Simulation summary

1. Br4K2NaTl (Cmmm, No. 65): AM05 (remark: doubtful: it includes the strain energy of another functional's geometry) E_form -1.48 eV per atom
2. Ca4PdPtAu2P4 (Imm2): r²SCAN E_form -1.11 eV per atom
3. BiBrCaS2 (C2/m, No. 12): MACE-MPA-0 (machine-learned potential) E_form -1.29 eV per atom
4. CuFeP (P4/nmm, No. 129): LAK (remark: doubtful: it includes the strain energy of another functional's geometry) E_form 0.04 eV per atom
5. LaFe2In2B (P4/mmm): GGA-PBEsol E_form -0.18 eV per atom
6. BeKN (Cmce, No. 64): PET-OMat-S (machine-learned potential) (remark: doubtful: it relaxed to a cell whose proportions differ from the given one's by over 8%) E_form -0.53 eV per atom
7. BrClH2K4 (P2/m, No. 10): PET-OMat-S (machine-learned potential) E_form -1.08 eV per atom
8. Al3Pt2 (P-3m1, No. 164): PET-MAD-S 1.6 (machine-learned potential) E_form -1.07 eV per atom [experiment: formation enthalpy -475 kJ/mol (quoted from the de Boer and Pretorius compilations)]
9. CaAg2SiSe4 (I222): r2SCAN+D3(BJ) E_form -0.80 eV per atom
10. As2Mg (P2_1/m, No. 11): HSE E_form -0.20 eV per atom
11. Sc2ZrGaO (P4/mmm): HSE (remark: doubtful: it includes the strain energy of another functional's geometry) E_form -1.45 eV per atom
12. As2PRbSr3Zn (Pmm2, No. 25): mBEEF E_form -0.76 eV per atom
13. GeSi5Sn2 (Pmm2, No. 25): GGA-PBEsol E_form 0.09 eV per atom
14. TiRhSn (P63/mmc): OFR2 E_form -0.60 eV per atom
15. Pd5PtSn2 (I4/mmm, No. 139): GGA-PBEsol E_form -0.53 eV per atom
16. O2S4SrTa2 (C2, No. 5): GGA-PBEsol E_form -1.82 eV per atom
17. Al2Pt3Sc (P4/mmm, No. 123): rSCAN (remark: doubtful: it includes the strain energy of another functional's geometry) E_form -1.11 eV per atom
18. FeNbW (Imma, No. 74): PET-OMat-S (machine-learned potential) E_form 0.26 eV per atom
19. Hf3P4V (P3m1, No. 156): TM E_form -1.18 eV per atom
20. MoTe8TiW2 (P-6m2, No. 187): OFR2 (remark: doubtful: it includes the strain energy of another functional's geometry) E_form -0.29 eV per atom
21. RuPtAgAl (F-43m): SevenNet-l3i5 (machine-learned potential) E_form -0.18 eV per atom
22. Sr2MoWO8 (I-4): GGA-PBEsol E_form -2.68 eV per atom
23. BaF4Sr (P4/mmm, No. 123), 1 + 1 superlattice: PET-MAD-S 1.6 (machine-learned potential) E_form -4.23 eV per atom
24. CuGaMn (P6_3/mmc, No. 194): PET-OMat-S (machine-learned potential) E_form -0.08 eV per atom